Simulation summary

Formula	Symmetry	System	experiment	Method	Remark	Electron affinity χ [eV]
In3P2As	I-4m2	(100) surface, 6.4 Å film	-	DFT (PBE)	-	4.47
GaInSe2	R3m	two-dimensional crystal, thickness 1 layer	-	DFT-LDA	doubtful	4.82
Sn2SSe3	C2/m	two-dimensional crystal, thickness 1 layer	-	PBE+D3(BJ)	-	5.20
karrooite (magnesium dititanate)	-	(001)-oriented surface, 15.2 Å thick film	-	DFT (PBE)	-	3.94
rutile-type silica	-	(101)-oriented surface, 11.3 Å thick film	SiO2 (amorphous): electron affinity = 0.9 eV (300 K, approximate)	rVV10	-	3.43
Cs6O2ICl	P-6m2	(11-20)-oriented surface, 8.1 Å thick film	-	HSE06@PBE	-	1.01
tetragonal lanthanum oxychloride	-	(100)-oriented surface, 12.4 Å thick film	-	HSE06+D3(BJ)-ATM	-	1.08
Mo2S3Se	P2/m	two-dimensional crystal, thickness 1 layer	-	DFT (r2SCAN)	doubtful	3.91
La2O2Se (lanthanum oxyselenide)	P-3m1	(11-20)-oriented surface, 8.1 Å thick film	-	DFT (PBEsol)	-	1.99
Ag2CO3 (silver carbonate)	P21/m	(001)-oriented surface, 4.9 Å thick film	-	DFT (r2SCAN)	-	4.12
Ge2N2O	Cmc21	(010) surface, 11.7 Å film	-	RPBE	-	4.70
ZnCd2Te3	P3m1	(11-20)-oriented surface, 9.2 Å thick film	-	DFT-LDA	-	4.14
cubic diamond (carbon)	-	(111)-oriented surface, hydrogen-terminated film, 18.5 Å thick	-	DFT-LDA	-	0.98
As2Se3 (arsenic triselenide)	-	neutral As vacancy (V_As) in a sheet, 30-atom host supercell	-	DFT (PBEsol)	doubtful	4.67
Janus SnSSe	P3m1	two-dimensional crystal, 2-layer slab	-	HSE06@PBE	doubtful	4.85
rutile GeO2	P42/mnm	(100) surface, 4.4 Å film	-	PBE0@PBE	-	5.18
SnPbSTe	R3m	(11-20)-oriented surface, 4.3 Å thick film	-	PW91	-	3.47
Zn3CdO4	P3m1	(11-20)-oriented surface, 6.7 Å thick film	-	DFT (PBE)	-	4.82
InI (indium(I) iodide)	Cmcm	(010)-oriented surface, 18.7 Å thick film	-	PBE0@PBE	-	2.83
SnGeSe2	P21/m	sheet, 1 layer	-	HSE06@PBE	-	3.76
ZrTiO4 (zirconium titanate)	P21212	(010)-oriented surface, 5.1 Å thick film	-	DFT (PBE)	-	3.80
monoclinic KO3Cl	P21/m	(010) surface, 5.6 Å film	-	DFT (PBEsol)	-	1.36
BeSiP2	R3m	(11-20)-oriented surface, 10.8 Å thick film	-	DFT (PBEsol)	-	5.16
MoWSe4	Pmmn	two-dimensional crystal, 3-layer slab	-	DFT (PBEsol)	-	3.97
Al2GaSb3	P3m1	(11-20)-oriented surface, 8.8 Å thick film	-	DFT (PBE)	-	4.00
BP (boron phosphide)	-	thin (110)-oriented layer, ~8 Å thick, outermost P replaced by As	-	DFT (r2SCAN)	-	4.75
WMoS3Se	Pm	sheet, 3 layers	-	HSEsol	doubtful	4.95
HgCdSTe	R3m	(11-20)-oriented surface, 8.7 Å thick film	-	DFT (PBE)	-	4.40
Sc2O3	R3m	(11-20) surface, 10.2 Å film	-	DFT (PBE)	-	1.51
BiSbSe2Te	P2/m	two-dimensional crystal, 2-layer slab	-	HSE06@PBE	-	4.54
TiSiC2	R3m	(11-20) surface, 7.9 Å film	-	DFT (PBEsol)	-	3.63
rock-salt PbTe	Fm-3m	(110) surface, 13.9 Å film	PbTe (Fm-3m): electron affinity = 4.6 eV (photoemission)	DFT (PBE)	-	3.93